Computed values

Fe3Ir2 [C2/m], single ruthenium impurity atom / DFT-r2SCAN / heat of solution of Ru 0.20 eV / heat of solution of Ru at saturation 0.20 eV / change of volume by one atom of Ru 2.0 Å³
CrMn6Ge6 [P6/mmm] / DFT-r2SCAN / mean energy of a set of vacancies 0.94 eV
BaSnP [P4/nmm], (111)-oriented surface / DFT-r2SCAN / work function 3.11 eV
SiSe [Pnma] / QSGW / calculated band gap 0.80 eV
hP12-WB2 [P63/mmc] / DFT-PBEsol / volume 9.1 Å³/atom; vs experimental value: volume 8.91 Å³/atom (diffraction)
SmAgAs2 [Pnma] / DFT-r2SCAN (remark: 4f moments left out) / net moment 0.00 μB/atom
SmZnTl [P63/mmc] / DFT-r2SCAN (remark: 4f moments left out) / net moment 0.00 μB/atom
ScMoSi [P-62m] / DFT-r2SCAN / density 5.56 g/cm³ / energy above competing phases 148 meV/atom / cohesive energy 5.28 eV/atom / states at Fermi level 0.56 per eV per atom
high-temperature BaSiO3, (001)-oriented surface / DFT-r2SCAN / ionization energy 5.14 eV
Ag2PbHgTe3S [Cm], (010)-oriented surface / DFT-r2SCAN (remark: on (010), next to Ag and S) / barrier to splitting gaseous H2 in r2SCAN 1.22 eV / transition-state energy for splitting H2 in r2SCAN 1.22 eV
inverse perovskite La3InO / r2SCAN+rVV10 / elongation of the equilibrium shape 1 / flatness of the equilibrium shape 1 / share of the equilibrium shape on its main form of face 43 % / mean surface energy of the equilibrium shape 1.149 J/m² / formation energy of a 5 nm particle -1.391 eV per atom / sphericity of the equilibrium shape 0.95
BaNd2NiO5 [Immm] / DFT-HSE06 / bulk modulus in HSE06 132 GPa / shear modulus in HSE06 63 GPa / Young's modulus in HSE06 164 GPa
Pr2Mo2C3 [P21/c], neutral C vacancy, C-rich / DFT-r2SCAN / defect formation energy 1.96 eV
KBa7Sr8O16 [C2/m] / r2SCAN0 / volume 18.8 Å³/atom
PbAl2Te4 [P4/nbm] / HSEsol / net moment 0.00 μB/atom
Y2Co2Ga [Immm], neutral Y vacancy / DFT-r2SCAN / change of the net moment by a vacancy -0.98 μB